{"formula": "WNiCoCu intermetallic", "sg": "F-43m", "xc": "GGA-PBEsol", "crystallographic density Dx [g/cm^3]": 12.82, "mean nearest-neighbour distance [angstrom]": 2.485, "unit-cell parameter a [angstrom]": 5.740, "average of the 8 shortest interatomic distances from the Ni site [angstrom]": 2.485}
{"formula": "RuFeP2 (ruthenium iron phosphide)", "sg": "P21/m", "case": "(001) plane strained biaxially by +1%", "xc": "PET-OMat-S (machine-learned potential)", "ΔE vs. the undeformed cell [meV per atom]": 2.722, "mean in-plane stress σ∥ (positive = tensile) [GPa]": 3.436}
{"formula": "C2MgN2Se2", "sg": "P21/c", "xc": "PET-OMat-S (machine-learned potential)", "remark": "doubtful: it includes the strain energy of another functional's geometry", "ΔEf [eV per atom]": -0.08}
{"formula": "InGa2Sb3As6", "sg": "P3m1", "xc": "rev-vdW-DF2", "average volume per atom [Å3/atom]": 29.2}
{"formula": "pyrite-type plumbic oxide", "xc": "revM06", "average volume per atom [Å3/atom]": 12.5, "lab value": "PbO2 (P42/mnm): volume = 13.88 Å³/atom (diffraction)"}
{"formula": "GaSiGe2C3N", "sg": "Pm", "xc": "r²SCAN", "ΔEf [eV per atom]": -0.06}
{"formula": "Rb2ScSbTe4", "sg": "P2/m", "xc": "GGA-PBEsol", "ΔEf [eV per atom]": -0.87}
{"formula": "BaMgCo5P2 (barium magnesium cobalt phosphide)", "sg": "P4/mmm", "xc": "MACE-MPA-0 (machine-learned potential)", "remark": "without LO-TO splitting", "ω_max(Γ) [cm-1]": 333}
{"formula": "CsRbTeSe", "sg": "P3m1", "xc": "PBEsol+D3(BJ)", "electron band mass [m0]": 0.35}
{"formula": "wolfram (W)", "case": "ε_[111] = -2.25%, uniaxial", "xc": "EAM (force field)", "ΔE vs. the undeformed cell [meV per atom]": 15.22, "uniaxial stress σ (positive in tension) [GPa]": -19.80}
{"formula": "In2Al4As5Bi", "sg": "P3m1", "case": "(0001) plane strained biaxially by -2.25%", "xc": "HSE06", "strain along the (0001) plane normal [%]": 1.186}
{"formula": "SnSi4Ge5", "sg": "Imm2", "case": "+6.75% shear strain between [100] and [001]", "xc": "r²SCAN0", "remark": "doubtful", "calculated E_gap [eV]": 1.10}
{"formula": "ZnNi3S4 (zinc nickel sulfide)", "sg": "P-43m", "xc": "WC", "remark": "doubtful: it includes the strain energy of another functional's geometry", "ΔEf [eV per atom]": -0.29}
{"formula": "Li3Au8 intermetallic", "sg": "C2/m", "xc": "r²SCAN", "average of the 12 shortest interatomic distances from the Li site [angstrom]": 2.855}
{"formula": "NiRu3Co2 intermetallic", "sg": "Amm2", "case": "(100) plane strained biaxially by +4.5%", "xc": "GGA-PBEsol", "total magnetic moment per atom [μ_B/atom]": 0.40}
{"formula": "TiVO4 (titanium vanadium oxide)", "sg": "I-4m2", "xc": "HSE06", "total magnetic moment per atom [μ_B/atom]": 0.17}
{"formula": "Mo3VS8 (molybdenum vanadium sulfide)", "sg": "P-6m2", "case": "3 GPa", "xc": "rev-vdW-DF2", "electronic DOS in a window of about ±0.4 eV centered on the Fermi energy [states/eV per atom]": 0.195, "spin polarisation in the vicinity of the Fermi level [%]": -9.72, "largest local spin magnetic moment μ_spin [μB]": 0.472}
{"formula": "InGaAlTe3 (indium gallium aluminum telluride)", "sg": "Cm", "case": "under biaxial strain of +2.4% in the (001) plane, other dimensions fixed", "xc": "rev-vdW-DF2", "calculated E_gap [eV]": 0.89}
{"formula": "Ti2ZrMoSe8", "sg": "C2/m", "case": "+3% biaxial strain in the (100) plane", "xc": "PBEsol+DMFT", "long-time d-shell moment in the paramagnet (maximum over sites) [μB]": 1.558, "largest instantaneous d-shell magnetic moment [μB]": 2.275}
{"formula": "Mg2ZrTaN4 (magnesium zirconium tantalum nitride)", "sg": "Imma", "case": "Imma configuration, 62% heteroatomic pairs", "xc": "PET-OMat-S (machine-learned potential)", "S-wave velocity of the polycrystalline material [km s⁻¹]": 4.590, "Debye temperature (elastic) [K]": 682.7}
{"formula": "C14H24N2NiO15P4", "sg": "C2/c", "case": "at 1 GPa", "xc": "LDA", "largest local spin magnetic moment μ_spin [μB]": 1.518}
{"formula": "Pb4GeSe2Te3", "sg": "I4mm", "xc": "r²SCAN+rVV10", "electron band mass [m0]": 0.73}
{"formula": "Ni2AsI", "sg": "R3m", "case": "0.5 GPa", "xc": "r²SCAN+rVV10", "unit-cell parameter a [angstrom]": 3.684, "c-axis lattice parameter [angstrom]": 20.22, "crystallographic density Dx [g/cm^3]": 6.692, "mean nearest-neighbour distance [angstrom]": 2.356, "shortest bond length from As to its first coordination sphere [angstrom]": 2.305, "d_max from As to its first coordination shell [angstrom]": 2.309}
{"formula": "LaAu2ZnGe (lanthanum gold zinc germanide)", "sg": "P4/nmm", "xc": "r²SCAN", "ΔEf [eV per atom]": -0.66}